Computed values

[PBE+rVV10L] tetragonal Ta2CP [P4/mmm] (remark: doubtful: it includes the strain energy of another functional's geometry): mixing enthalpy with respect to Fm-3m TaC and Fm-3m TaP = 341.9 meV/atom
[PBEsol] rock-salt TaC(110) surface, 14.1-Å-thick slab: surface energy σ = 3.61 J/m^2 [expt.: TaC (phase not stated): mean surface energy 1.29 J/m² (1373 K)]
[LDA] monoclinic ordered Zr0.5Ti0.5O2(001) surface [C2/m], 7.2-Å-thick slab: ionisation energy = 6.22 eV
[PBE0@PBE] Si(111) surface, H-passivated thin film, t = 6.3 Å: calculated minimum vertical band gap = 3.442 eV [expt.: bulk Si (Fd-3m): smallest direct gap 3.4 eV (300 K)]
[rev-vdW-DF2] trigonal FeGa2S4, nanosheet, 2L: net magnetic moment μ = 0.54 Bohr magnetons per atom
[LDA] orthorhombic MoSeTe [Pmn21], nanosheet, 2L (remark: doubtful: the gap is so narrow that the bands may be crossed or inverted): calculated minimum vertical band gap = 0.075 eV
[r2SCAN] rhombohedral ordered Ga0.5Al1.5O3(11-20) surface [R-3], 4.9-Å-thick slab: average nearest-neighbor distance = 1.775 Å, slab thickness between the outermost nuclei = 4.185 Å, shortest nearest-neighbor distance = 1.732 Å
[SevenNet-0 (machine-learned potential)] rhombohedral NaGdSSe(11-20) surface [R3m], 6.1-Å-thick slab: surface energy σ = 0.79 J/m^2
[PBE] trigonal B2NP(11-20) surface [P3m1], 4.3-Å-thick slab (remark: doubtful: the gap is so narrow that the bands may be crossed or inverted): calculated electronic band gap = 0.13 eV
[r2SCAN] tetragonal BaO2 [I4/mmm]: calculated electronic band gap = 2.69 eV
[revPBE+D3(BJ)] wurtzite CdTe(11-20) surface [P63mc], 7.0-Å-thick slab: calculated minimum vertical band gap = 1.959 eV [expt.: CdTe (wurtzite, P63mc): band gap 1.53 eV (nanostructure, micro-photoluminescence)]
[PBE] monoclinic ordered W0.5Mo0.5Si2(100) surface [C2/m], 15.6-Å-thick slab: DOS within ~0.2 eV of EF = 0.283 states/eV per atom